First-principles data

At the HSE level, Ta3TiW2Pt2 (space group I4mm) shows a volume per atom of 16 Å³/atom.
According to GGA-PBEsol, PbTiO3 (space group P21/m) has a volume per atom of 15 Å³/atom. In the lab, PbTiO3 (P4mm) shows a volume of 12.66 Å³/atom (90 K, diffraction).
At the GGA-PBEsol level, Ba6SnO8 (space group Fm-3m) ((001) biaxial strain, ε = -1.5%) shows a volume per atom of 20 Å³/atom.
According to r²SCAN, ordered In0.5Ga0.5Sb (space group P4/mmm) (+1% axial strain in the [110] direction) has a volume per atom of 26 Å³/atom.
At the r²SCAN level, palmierite-type strontium orthovanadate (-0.75% axial strain in the [1-100] direction) shows a volume per atom of 14 Å³/atom. As measured, unstrained Sr3V2O8 (R-3m) has a volume of 14.10 Å³/atom (diffraction).
At the PET-MAD-S 1.6 (machine-learned potential) level, copper zinc germanium selenide (space group Fmm2) shows a volume per atom of 22 Å³/atom. In the lab, Cu2ZnGeSe4 (I-42m) shows a volume of 21.73 Å³/atom (diffraction).
According to rigid-ion Morse (force field), Ca2Ti2SnO8 (space group C2/m) has a volume per atom of 13 Å³/atom.
At the HSE level, PdCu (space group Pmmn) shows a volume per atom of 14 Å³/atom. Experiment gives PdCu (Pm-3m) a volume of 13.34 Å³/atom (diffraction).
At the GGA-PBEsol level, CaCoAuSi2 (space group I-4m2) shows a volume per atom of 16 Å³/atom.
According to WC, LaZr2Sn (space group Cmcm) has a volume per atom of 27 Å³/atom.
According to vdW-DF3-opt2, Sc3CuPd (space group P2/m) has a volume per atom of 20 Å³/atom.
At the r²SCAN level, PbMg2As2O8 (space group R-3) shows a volume per atom of 12 Å³/atom.
At the r²SCAN level, La2N (space group P6_3mc) shows a volume per atom of 26 Å³/atom.
At the r²SCAN level, rock-salt TaC (space group Fm-3m) shows a volume per atom of 11 Å³/atom. Experimentally, it has a volume of 11.04 Å³/atom (diffraction).
At the HSEsol level, Pd5PbGe (space group P4/mmm) shows a volume per atom of 16 Å³/atom.
According to GGA-PBEsol, HfFeGa2 (space group Cmcm) has a volume per atom of 15 Å³/atom. When HfFeGa2 (Pnma) is measured, the volume is 15.50 Å³/atom (diffraction).
According to GGA-PBEsol, Cd4S2SeTe (space group P-4m2) has a volume per atom of 28 Å³/atom.
At the r²SCAN level, InGeP (space group P3m1) ((0001) biaxial strain, ε = -0.75%) shows a volume per atom of 25 Å³/atom.
According to GGA-PBEsol, thallium arsenic selenide (space group R3m) (+0.75% axial strain in the [1-100] direction) has a volume per atom of 28 Å³/atom. As measured, unstrained Tl3AsSe3 (R3m) has a volume of 28.50 Å³/atom (diffraction).
According to r²SCAN, IrCo4Ni2 (space group R3m) has a volume per atom of 11 Å³/atom.
According to PET-OMAD-S (machine-learned potential), B19 WIr (+1.2% axial strain in the [001] direction) has a volume per atom of 15 Å³/atom. As measured, unstrained WIr (Pmma) has a volume of 14.78 Å³/atom (diffraction).
According to MS-B86bl, CaZnPH (space group P6_3mc) has a volume per atom of 17 Å³/atom.
According to GGA-PBEsol, PdHgIn4 (space group P4/mmm) has a volume per atom of 24 Å³/atom.
According to HSE, Ba4BiTe2Br (space group I4/mmm) has a volume per atom of 43 Å³/atom.
At the HSE level, In5Ga3N8 (space group C2/m) shows a volume per atom of 11 Å³/atom.
At the MACE-MPA-0+D3(BJ) (machine-learned potential) level, YScN2 (space group C2) ((010) biaxial strain, ε = +1%) shows a volume per atom of 13 Å³/atom.
According to PET-OMat-S (machine-learned potential), Cs2NaTiCl6 (space group Fm-3m) (at 6 GPa) has a volume per atom of 24 Å³/atom.
At the r²SCAN+D4 level, C4S6 (space group P2_1/c) (under an applied pressure of 6 GPa) shows a volume per atom of 15 Å³/atom.
At the HSE06+D3(BJ) level, C18H12AgS12 (space group P-1) shows a volume per atom of 12 Å³/atom.
At the MACE-MPA-0 (machine-learned potential) level, ordered Si0.125Ge0.875 (space group P-4m2) (-3% axial strain in the [001] direction) shows a volume per atom of 23 Å³/atom.
According to MS-B86bl, stillwellite-type lead borophosphate (under an applied pressure of 1.5 GPa) has a volume per atom of 12 Å³/atom. When PbBPO5 (P3121) at ambient pressure is measured, the volume is 11.55 Å³/atom (diffraction).
At the PET-OMAD-S (machine-learned potential) level, V3Ga3Al2 (space group Pmmm) shows a volume per atom of 14 Å³/atom.